{"compound": "Y2Sc2As3S", "space_group": "Cmmm", "method": "GGA-PBEsol", "volume [A^3/atom]": 21.3}
{"compound": "Zr6AlC", "space_group": "R-3", "method": "GGA-PBEsol", "volume [A^3/atom]": 19.7}
{"compound": "Lu₂BiSbO₆", "space_group": "R3", "system": "biaxial ε_∥ = +1%, (0001) plane", "method": "r²SCAN", "remark": "doubtful", "volume [A^3/atom]": 16.9}
{"compound": "Sr2IrZn", "space_group": "R3m", "method": "MACE-MPA-0 (machine-learned potential)", "volume [A^3/atom]": 32.9}
{"compound": "HgMg3Te4", "space_group": "Amm2", "system": "-1% uniaxial strain along [001]", "method": "GGA-PBEsol", "volume [A^3/atom]": 33.6}
{"compound": "LaSb2O4Br", "space_group": "P4/mmm", "method": "MACE-MPA-0 (machine-learned potential)", "volume [A^3/atom]": 17.5}
{"compound": "ordered Hg₀.₅Zn₀.₅S", "space_group": "Pna2₁", "system": "biaxial ε_∥ = -1%, (001) plane", "method": "GGA-PBEsol", "volume [A^3/atom]": 21.7}
{"compound": "ZrSb2", "space_group": "I4/mcm", "method": "r²SCAN", "volume [A^3/atom]": 24.4, "observed": "ZrSb2 (Pnnm): volume = 24.13 Å³/atom (diffraction)"}